1. α-Cr: optB88-vdW incompressibility 199 GPa; vs experiment: bulk modulus 160 GPa (298 K)
2. sphalerite-type CdSe: r2SCAN+rVV10 incompressibility 54 GPa; vs experiment: CdSe (P63mc): bulk modulus 53 GPa
3. 2H-SnS<sub>2</sub> in P-3m1: BEEF-vdW, Reuss's bound, as under hydrostatic pressure incompressibility 16 GPa; vs experiment: bulk modulus 29 GPa (berndtite, single crystal, linear P-V fit to 5 GPa, static compression)
4. cubic SrF<sub>2</sub>: OFR2 incompressibility 76 GPa; vs experiment: bulk modulus 71.4 GPa (adiabatic)
5. cubic perovskite TlMnCl<sub>3</sub> in Pm-3m: PBE+U incompressibility 32 GPa
6. B2 CsCl: LAK incompressibility 23 GPa; vs experiment: bulk modulus 18.1 GPa (single crystal, 298 K, from single-crystal elastic constants)
7. K<sub>2</sub>Ca(CO<sub>3</sub>)<sub>2</sub> in R-3m: r2SCAN+D3 incompressibility 56 GPa; vs experiment: bulk modulus 46.9 GPa (single crystal, 295 K, single-crystal and powder synchrotron XRD in a diamond anvil cell)
8. skutterudite CoP<sub>3</sub>: LAK incompressibility 128 GPa; vs experiment: bulk modulus 152 GPa (skutterudite)
9. LiIn in Fd-3m: HSE06+D3 incompressibility 49 GPa; vs experiment: bulk modulus 39 GPa (NaTl type)
10. magnetite (Fe<sub>3</sub>O<sub>4</sub>) in Fd-3m: rVV10 incompressibility 170 GPa; vs experiment: bulk modulus 183 GPa (magnetite, static compression)
11. zinc-blende CdTe in F-43m: PBEsol, Reuss's bound at 300 K, on the crystal relaxed again in that incompressibility 40 GPa; vs experiment: bulk modulus 42.4 GPa (cubic, 298 K)
12. δ′-LiAl3 in Pm-3m: B3LYP incompressibility 58 GPa
13. Ca<sub>4</sub>LaO(BO<sub>3</sub>)<sub>3</sub> in Cm: B3LYP incompressibility 96 GPa
14. B27 FeB: r2SCAN+D3 incompressibility 243 GPa; vs experiment: bulk modulus 248 GPa (powder, X-ray diffraction in a diamond anvil cell to 24 GPa)
15. chalcopyrite AgGaSe<sub>2</sub> in I-42d: HSE06 incompressibility 55 GPa; vs experiment: bulk modulus 59.8 GPa (chalcopyrite)
16. BaZnF4 in Cmc21: r2SCAN incompressibility 62 GPa
17. B1 BaS: PET-OMAD, Reuss's bound at 300 K, on a structure that the potential relaxed and DFT didn't incompressibility 42 GPa; vs experiment: bulk modulus 55.6 GPa
18. rock-salt CsH in Fm-3m: optB88-vdW incompressibility 11 GPa; vs experiment: bulk modulus 8 GPa (NaCl structure)
19. BiMn2O5 in Pbam: revPBE+D3, Reuss's bound, as under hydrostatic pressure (remark: D3 may have made this false) incompressibility 135 GPa; vs experiment: bulk modulus 138 GPa (synchrotron powder XRD in diamond anvil cell)
20. orthorhombic CuFe<sub>2</sub>S<sub>3</sub>: AM05, Reuss's bound, as under hydrostatic pressure (remark: it relaxed far from the starting structure) incompressibility 58 GPa; vs experiment: bulk modulus 55.3 GPa (orthorhombic cubanite, single crystal, 300 K, single-crystal X-ray compression)
21. hcp Gd in P6<sub>3</sub>/mmc: rev-vdW-DF2 incompressibility 37 GPa; vs experiment: bulk modulus 37.8 GPa (298 K, adiabatic)
22. Cs<sub>2</sub>CuCl<sub>4</sub> in Pnma: r2SCAN+U+rVV10 incompressibility 17 GPa; vs experiment: bulk modulus 15 GPa
23. Bi<sub>4</sub>Ge<sub>3</sub>O<sub>12</sub> in I-43d: RPBE incompressibility 33 GPa
24. alunite (KAl<sub>3</sub>(SO<sub>4</sub>)<sub>2</sub>(OH)<sub>6</sub>): revPBE+D3, Reuss's bound, as under hydrostatic pressure incompressibility 55 GPa
25. skutterudite CeOs<sub>4</sub>P<sub>12</sub>: revTPSS incompressibility 188 GPa; vs experiment: bulk modulus 150 GPa (filled skutterudite, LaFe4P12 type, x-ray diffraction)
26. CaTi2O4-type MgCr<sub>2</sub>O<sub>4</sub>: BLYP incompressibility 172 GPa; vs experiment: bulk modulus 185.4 GPa (with its pressure derivative fixed at 4, by x-ray diffraction under pressure)
27. wurtzite AlN: r2SCAN+D4 incompressibility 213 GPa; vs experiment: bulk modulus 209 GPa (wurtzite, ultrasonics)
28. Mo<sub>2</sub>BC in Cmcm: r2SCAN+rVV10 incompressibility 339 GPa
29. A15 V3Ge in Pm-3n: PBEsol incompressibility 202 GPa; vs experiment: bulk modulus 176.7 GPa (A15, 4 K, adiabatic)
30. zinc-blende InAs in F-43m: LDA incompressibility 60 GPa; vs experiment: bulk modulus 61 GPa
31. α-BeH<sub>2</sub>: PBEsol, Reuss's bound at 300 K, on the crystal relaxed again in that incompressibility 22 GPa
32. rock-salt MgS in Fm-3m: vdW-DF2 incompressibility 68 GPa; vs experiment: bulk modulus 78.9 GPa (powder, high-pressure equation of state)